Computed values

SnMg2SiN4 (space group I-42m, tetragonal) by DD-r2SCANH -> calculated smallest direct gap 3.811 eV
Ti2PbSr3O9 (space group P-3m1, trigonal) by HSE06+BSE -> binding energy of the lowest direct exciton 0.643 eV, energy of the lowest bright exciton 3.664 eV, onset of strong absorption (10 per μm) 3.623 eV, reflectance at 589 nm 16.27 %, refractive index at 589 nm 2.352
Rh2Sr2GeSi (space group P4mm, tetragonal), (001)-plane biaxial strain: -3% by DFT (r2SCAN) -> volume 24.5 Å³/atom
BiTaNa2Se6 (space group R-3, rhombohedral) by DFT (LDA) -> calculated band gap 0.00 eV
CsH5P2O8 (space group P-1), +1.5% biaxial strain in the (100) plane by DFT (r2SCAN) (remark: doubtful) -> hole mass (harmonic mean over directions) 9.086 m_e
CrFe5Al2 (space group I4/mmm) by DFT (PBEsol) (remark: without LO-TO splitting) -> highest zone-center phonon 400 cm-1
Na2H11PO8 (space group Pmn21, orthorhombic) by PET-OMat-S+D3(BJ) (machine-learned potential) -> lowest optical phonon at the zone centre (negative if imaginary) 68.26 cm⁻¹
Cu2CoTiSe4 (space group I-42m) by PET-OMat-S (machine-learned potential) -> lowest optical phonon at the zone centre (negative if imaginary) 52.11 cm⁻¹
MoTi2ZrN4 (space group R3m, rhombohedral), (0001)-plane biaxial strain: -1% by DFT (PBEsol) -> energy relative to the unstrained cell 2.931 meV/atom, mean in-plane stress, positive in tension -4.468 GPa
CuPdPtFe (space group I-4m2, tetragonal) by MACE-MPA-0 (machine-learned potential) -> elastic constant C44 109.9 GPa, Poisson's ratio (Hill average) 0.321, longitudinal speed of sound in a polycrystal 4.850 km/s, transverse speed of sound in a polycrystal 2.490 km/s, elastic Debye temperature 345.4 K
PtCo2Mo (space group I4/mmm, tetragonal), under 5 GPa by DFT (LDA) -> density of states within about 0.4 eV of the Fermi level 1.231 states/eV per atom, largest spin moment on one atom 0.485 μB
ZrCdN2 (space group I41/amd, tetragonal) by DFT (LDA) -> electron effective mass 0.22 m_e
Mo2TiS2Se4 (space group P3m1, trigonal) by DFT (LDA) -> density of states within about 0.2 eV of the Fermi level 0.266 states/eV per atom
TaYO4 (space group P-4m2, tetragonal), under 10 GPa by HSE06@PBE -> calculated band gap 4.31 eV [measured: TaYO4 (phase not stated) at ambient pressure: optical gap = 5.0 eV (luminescence excitation spectrum)]
CoIrOs4Si2 (space group P-4m2, tetragonal) by PET-OMat-S (machine-learned potential) -> shear modulus (Hill average) 97.29 GPa, Young's modulus (Hill average) 263.2 GPa, elastic constant C11 383.9 GPa, elastic constant C12 271.5 GPa, elastic constant C13 235.2 GPa, elastic constant C33 424.3 GPa
TlInF6 (space group R-3, rhombohedral), keeping the BiTlF6 lattice by HSE06+BSE -> binding energy of the lowest direct exciton 1.199 eV, energy of the lowest bright exciton 3.282 eV, refractive index at 589 nm with excitons 1.682
cherepanovite (RhAs), -1.6% strain applied along the [001] axis by DFT (r2SCAN) -> lattice constant a 5.706 Å, lattice constant b 3.635 Å, lattice constant c 5.995 Å, density 9.499 g/cm³, mean distance to the nearest neighbour 2.428 Å, shortest distance from As to its first shell of neighbours 2.428 Å [measured: RhAs (Pnma): a = 5.65, b = 3.6, c = 6.06 Å (on the paper's own axes); unstrained RhAs (cherepanovite, Pnma): density = 9.72 g/cm³]
Pd2Rb3CsH8 (space group P-4, tetragonal), under 4 GPa by DFT (PBEsol) -> calculated band gap 3.01 eV
Pt3Ta (space group Pm-3m, cubic) by mBEEF -> density of states within about 0.2 eV of the Fermi level 1.139 states/eV per atom, mean Fermi velocity 2.763 10⁵ m/s
C6H14P4O4Te2 (space group P-1, triclinic) by rVV10 -> hole mass (harmonic mean over directions) 2.045 m_e
TaWSi4 (space group P4/nmm) by DFT (PBEsol) -> volume 13.9 Å³/atom
Cs2CdClI3 (space group Immm) by hybrid DFT (HSE06) -> calculated smallest direct gap 2.985 eV
CuCo3MoTa (space group R3m, rhombohedral) by r2SCAN+rVV10 -> formation energy 0.00 eV/atom
SnNb2Hf (space group P21/m, monoclinic) by PET-OMat-S (machine-learned potential) -> shear modulus (Hill average) 45.27 GPa, Young's modulus (Hill average) 122.1 GPa, Poisson's ratio (Hill average) 0.348, longitudinal speed of sound in a polycrystal 4.454 km/s, transverse speed of sound in a polycrystal 2.149 km/s, elastic Debye temperature 263.0 K